Calculated properties

Formula, Symmetry, System, Method, Remark, Result, experiment
Ni4In5Ga3, P-43m, on the lattice of Pt4In5Ga3, DFT (r2SCAN), doubtful, density of states within about 0.4 eV of the Fermi energy 0.454 states/eV per atom, -
rhombohedral AlIn₂GaO₆, No. 146, -, SevenNet-0 (machine-learned potential), -, elastic stiffness coefficient c44 61.65 GPa; Poisson's ratio νH in the Hill approximation 0.328; polycrystalline P-wave velocity 6.550 km/s; transverse wave speed cT in a polycrystalline solid 3.315 km/s; Debye temperature (elastic) 493.6 K, -
tetragonal bismuth manganite, No. 99, -, DFT-PBE, -, net magnetization 0.79 μB/atom, "BiMnO3 (monoclinic perovskite, C2/c): saturation moment per atom = 0.78 μB (ceramic, 5 K, magnetization)"
tetragonal TiMoAl₆, No. 123, "uniaxial strain ∥ [001]: +2%, transverse dimensions constant", EAM (force field), doubtful: it relaxed to a cell whose proportions differ from the given one's by over 8%, energy relative to the unstrained structure 1.285 meV/atom; uniaxial stress (tension positive) 1.145 GPa, -